NbAg₄ (I4/m, #87), -2% (001) biaxial strain
functional: PET-OMAD-S (machine-learned potential)
remark: without LO-TO splitting
highest phonon wavenumber at q = 0 (without LO–TO splitting): 192 cm-1

MnMo₄ (R3̄m, #166)
functional: DFT (r2SCAN)
remark: not the ground state; without LO-TO splitting
highest phonon wavenumber at q = 0 (without LO–TO splitting): 236 cm-1

Ba3SrGa4Si4 (P-6m2)
functional: DFT-PBEsol
remark: without LO-TO splitting
highest phonon wavenumber at q = 0 (without LO–TO splitting): 356 cm-1

Na₂MgSnSe₄ (I4̄, #82)
functional: DFT (r2SCAN)
remark: without LO-TO splitting
highest phonon wavenumber at q = 0 (without LO–TO splitting): 296 cm-1

Na₂SnTeO₆ (R3, #146), +1% axial strain in the [0001] direction
functional: DFT (r2SCAN)
remark: without LO-TO splitting
highest phonon wavenumber at q = 0 (without LO–TO splitting): 676 cm-1

ordered Cd₀.₅Hg₀.₅S (I4̄2d, #122), +1.5% (100) biaxial strain
functional: DFT-PBEsol
remark: without LO-TO splitting
highest phonon wavenumber at q = 0 (without LO–TO splitting): 282 cm-1

Zr₄NiCo (I422, #97)
functional: EAM (force field)
remark: without LO-TO splitting
highest phonon wavenumber at q = 0 (without LO–TO splitting): 265 cm-1

ordered TaSi₁.₅Ge₀.₅C₂ (I4̄m2, #119), -1.5% (110) biaxial strain
functional: DFT (r2SCAN)
remark: without LO-TO splitting
highest phonon wavenumber at q = 0 (without LO–TO splitting): 748 cm-1

In4SeS3 (Cm), +1% biaxial strain in the (100) plane, other dimensions held
functional: rVV10
remark: without LO-TO splitting
highest phonon wavenumber at q = 0 (without LO–TO splitting): 278 cm-1

CaSc2SnO6 (R3), on the lattice of CaY2SnO6
functional: DFT (r2SCAN)
remark: without LO-TO splitting
highest phonon wavenumber at q = 0 (without LO–TO splitting): 572 cm-1

famatinite-type Cu₃AsSe₄, +1.6% axial strain in the [001] direction
functional: DFT (r2SCAN)
remark: without LO-TO splitting
highest phonon wavenumber at q = 0 (without LO–TO splitting): 225 cm-1

Pd2Pt2Al (C2/m)
functional: DFT-PBEsol
remark: without LO-TO splitting
highest phonon wavenumber at q = 0 (without LO–TO splitting): 238 cm-1

ordered Cu₂ZnSi₀.₅Ge₀.₅S₄ (Pm, #6), at the lattice parameters of Cu₄Cd₂SiGeS₈
functional: DFT-PBEsol
remark: without LO-TO splitting
highest phonon wavenumber at q = 0 (without LO–TO splitting): 465 cm-1

In₃GaAl₂N₆ (P3m1, #156)
functional: hybrid DFT (HSE06)
remark: without LO-TO splitting
highest phonon wavenumber at q = 0 (without LO–TO splitting): 815 cm-1

Ti₂Sn (P6₃/mmc, #194), +1.5% (0001) biaxial strain
functional: PET-OMat-S (machine-learned potential)
remark: without LO-TO splitting
highest phonon wavenumber at q = 0 (without LO–TO splitting): 276 cm-1

W₃Cr (Fm3̄m, #225)
functional: hybrid DFT (HSE06)
remark: without LO-TO splitting
highest phonon wavenumber at q = 0 (without LO–TO splitting): 268 cm-1

TiNiGe (Pnma), -2% uniaxial strain along [010]
functional: DFT-PBEsol
remark: without LO-TO splitting
highest phonon wavenumber at q = 0 (without LO–TO splitting): 323 cm-1

Au₂CdI₄ (I4̄2m, #121)
functional: hybrid DFT (HSE06)
remark: without LO-TO splitting
highest phonon wavenumber at q = 0 (without LO–TO splitting): 139 cm-1

ordered CdGeAs₀.₅PSb₀.₅ (C2, #5), at the lattice parameters of Cd₂Sn₂AsP₂Sb
functional: PET-OMat-S (machine-learned potential)
remark: without LO-TO splitting
highest phonon wavenumber at q = 0 (without LO–TO splitting): 262 cm-1

gamma-TiCu (P4/nmm), +3% shear strain between [100] and [001]
functional: PET-OMAD-S (machine-learned potential)
remark: without LO-TO splitting
highest phonon wavenumber at q = 0 (without LO–TO splitting): 306 cm-1

Mn₂FeSi (Pmmm, #47)
functional: PET-OMat-S (machine-learned potential)
remark: without LO-TO splitting
highest phonon wavenumber at q = 0 (without LO–TO splitting): 388 cm-1

RbPBr₆ (C2/m, #12)
functional: hybrid DFT (HSE06)
remark: without LO-TO splitting
highest phonon wavenumber at q = 0 (without LO–TO splitting): 377 cm-1

VWCuPt (Pmmm, #47)
functional: PET-OMat-S (machine-learned potential)
remark: without LO-TO splitting
highest phonon wavenumber at q = 0 (without LO–TO splitting): 217 cm-1

Li6YLuP4 (C2/m), on the lattice of Li6YLuAs4
functional: DFT-PBEsol
remark: without LO-TO splitting
highest phonon wavenumber at q = 0 (without LO–TO splitting): 454 cm-1

InMnGaF₆ (P312, #149)
functional: DFT (r2SCAN)
remark: without LO-TO splitting
highest phonon wavenumber at q = 0 (without LO–TO splitting): 507 cm-1

Na₂HgSiS₄ (I4̄2m, #121), -3% axial strain in the [110] direction
functional: PET-OMAD-S (machine-learned potential)
remark: without LO-TO splitting
highest phonon wavenumber at q = 0 (without LO–TO splitting): 536 cm-1

AlN (F-43m), -1% uniaxial strain along [110]
functional: DFT-PBEsol
remark: without LO-TO splitting
highest phonon wavenumber at q = 0 (without LO–TO splitting): 660 cm-1
lab value: AlN (F-43m): highest zone-centre phonon = 646 cm⁻¹ (film, infrared spectroscopic ellipsometry)

Mg₄IrCuIn₂ (P6̄m2, #187)
functional: DFT-PBEsol
remark: without LO-TO splitting
highest phonon wavenumber at q = 0 (without LO–TO splitting): 291 cm-1

YCuOS (R3̄m, #166)
functional: DFT-PBEsol
remark: without LO-TO splitting
highest phonon wavenumber at q = 0 (without LO–TO splitting): 462 cm-1

ScInGaN3 (P3m1)
functional: DFT (r2SCAN)
remark: without LO-TO splitting
highest phonon wavenumber at q = 0 (without LO–TO splitting): 636 cm-1

GeSiCSn (Cc, #9)
functional: hybrid DFT (HSE06)
remark: without LO-TO splitting
highest phonon wavenumber at q = 0 (without LO–TO splitting): 749 cm-1

ordered CdGeAs₀.₅P₁.₅ (C2, #5)
functional: DFT (r2SCAN)
remark: without LO-TO splitting
highest phonon wavenumber at q = 0 (without LO–TO splitting): 374 cm-1